With BEEF-vdW, we obtain for a neutral Cu vacancy in NiCu [P63/mmc] (36-atom cell, Cu-rich) (remark: doubtful: it includes the strain energy of another functional's geometry) a ΔEf of 0.89 eV.
With rVV10, we obtain for an atomically thin sheet of monoclinic Mo2Se3Te [#12] (1 layer thick) (remark: doubtful) an E_vac − E_CBM of 4.25 eV.
Calculations on a neutral germanium vacancy defect (site 3 of 6) in orthorhombic SnSiGe2 [#25] (32 atoms per supercell) with SCAN (remark: doubtful) yield a cell spin magnetic moment of 0.000 μ_B.
With r2SCAN+rVV10, we obtain for the (0001) trigonal Fe2Ni7 surface [#162] (d_slab = 6.0 Å) an electron work function of 4.90 eV.
Calculations on Co substituting for Al in MnAl12 [Im-3] (4.17% Co) with LDA yield an electronic DOS in a window of about ±0.4 eV centered on the Fermi energy of 0.457 states/eV per atom.
With HSE06@PBE, we obtain for rutile SnO2 [#136] a calculated bandgap of 2.72 eV. When it is measured, the band gap is 3.6 eV (300 K, optical).
With GGA-PBEsol, we obtain for orthorhombic NiAl2 [#71] a formation energy per atom of -0.40 eV atom⁻¹.
Calculations on the (100) monoclinic CsCaMnCl6 surface [#5] (d_slab = 6.9 Å) with LDA yield a calculated bandgap of 0.98 eV.
With SevenNet-l3i5 (machine-learned potential), we obtain for neutral antisite lanthanum on the aluminum sublattice (4-fold site) in tetragonal La2AuZn4Al3 [#115] (relative to the pure elements, supercell of 30 atoms) a ΔEf of 1.05 eV.
Calculations on an oxygen substitutional on nitrogen (site 3 of 4) in triclinic In3N2P [#1] (1 of 8 replaced) with WC yield a calculated ε(lowest unoccupied) − ε(highest occupied) of 0.000 eV.
Calculations on the (110) tetragonal Hf3Mn2Pd surface [#123] (d_slab = 6.7 Å) with GGA-PBEsol yield an electronic DOS in a window of about ±0.2 eV centered on the Fermi energy of 1.079 states/eV per atom, a spin polarisation in the vicinity of the Fermi level of -32.42 % and a largest local magnetic moment (spin contribution) of 1.995 μ_B.
With HISS, we obtain for orthorhombic Mg4Cd5HgTe10 [#21] (remark: doubtful: it includes the strain energy of another functional's geometry) a Mg2Cd3Te5–Mg2Hg3Te5 mixing energy (I-4m2 endmembers as reference) of 0.681 meV atom⁻¹.
With HSE, we obtain for trigonal InAlAsSb [#156] a calculated Eg (direct) of 0.364 eV.
With MACE-MPA-0+D3(BJ) (machine-learned potential), we obtain for an iodine substitutional on sulfur (next to 2 Ac, 1 La and 3 Rb) in monoclinic Rb2AcLaS4 [#10] (1 of 16 replaced) a substitution energy of 0.83 eV.
Calculations on neutral antisite sodium on the silver sublattice in orthorhombic Na4Ag2PSb [#38] (32 atoms per supercell) with r²SCAN yield an average outward relaxation of the first-neighbor shell around the defect of 0.079 angstrom and a maximum host-atom displacement Δr_max of 0.160 angstrom.
Calculations on the (100) tetragonal Cd2Hg2ZnSe5 surface [#119] (d_slab = 8.5 Å) with HSE yield a calculated Eg (direct) of 1.637 eV.
Calculations on an aluminum substitutional on silicon in tetragonal Y3Si2 [#127] (25% Al substitution) with MS-PBEl yield an electronic DOS in a window of about ±0.4 eV centered on the Fermi energy of 0.789 states/eV per atom.
With LDA, we obtain for AlS [Fm-3m] an atomic volume of 16.5 Å³ per atom.
Calculations on I substituting for Se (site 3 of 4) in MgZn7S4Se4 [P3m1] (25% I) with optB86b-vdW+U (remark: doubtful: the moment doesn't fit the electron count, so bands are partly filled on this k-mesh) yield a cell spin magnetic moment of 0.755 μ_B and a largest local magnetic moment (spin contribution) of 0.195 μ_B.
With r²SCAN, we obtain for the (100) triclinic Ni8SnAs2 surface [#2] (d_slab = 8.2 Å) an electron work function of 4.72 eV.
Calculations on the (110) tetragonal Ti2NbSb surface [#123] (d_slab = 9.7 Å) with GGA-PBEsol yield a surface energy of 1.54 J/m2.
Calculations on a neutral F interstitial in B2PSb [R3m] (32-atom cell, from the pure elements) with r2SCAN+D3(BJ) yield a ΔEf of -0.05 eV.
With WC, we obtain for a neutral lanthanum vacancy defect in orthorhombic BaLa2O4 [#63] (28 atoms per supercell) a cell spin magnetic moment of 3 μ_B and a largest local magnetic moment (spin contribution) of 0.488 μ_B.
With r2SCAN+rVV10, we obtain for a cobalt substitutional on lithium in tetragonal CsLiHgSe2 [#119] (1 of 5 replaced) (remark: doubtful: the run may have ended in a false, metastable or unconverged electronic or spin state) a substitution energy of 3.31 eV.